Computed values

Formula & Space group & Case & Method & Remark & Calculated minimum vertical band gap [eV] & measured \\
\hline
AlB4N3As2 & Cm & - & HSE06@PBE & - & 2.058 & - \\
cuprous aluminum tetrachloride & No. 10 & -2.4% uniaxial strain along [100] & HSE06 & - & 3.668 & unstrained CuAlCl4 (P-42c): optical gap 4.39 eV (powder, diffuse reflectance) \\
barium chloride & No. 62 & - & HSE06 & - & 6.274 & - \\
Ge1 O4 Te1 & No. 65 & - & PBE0@PBE & - & 3.227 & - \\
Al3 Ga1 In2 N6 & No. 8 & +2.4% uniaxial strain along [100] & HSE06@PBE & - & 2.554 & - \\
BST50 & No. 160 & +2% biaxial strain in the (0001) plane, other dimensions held & GW (G₀W₀@PBE) & - & 3.847 & BaSrTi2O6 (alloy, Pm-3m): smallest direct gap 3.96 eV (film, optical transmittance) \\
Ga4 Se3 Te1 & No. 156 & +2.4% uniaxial strain along [11-20] & GW (G₀W₀@PBEsol) & doubtful: the step to a band edge, which was taken from another method's bands, may not hold here & 0.926 & - \\
Au1 K1 Na4 Sb2 & No. 166 & - & PBEsol+SOC & - & 0.922 & - \\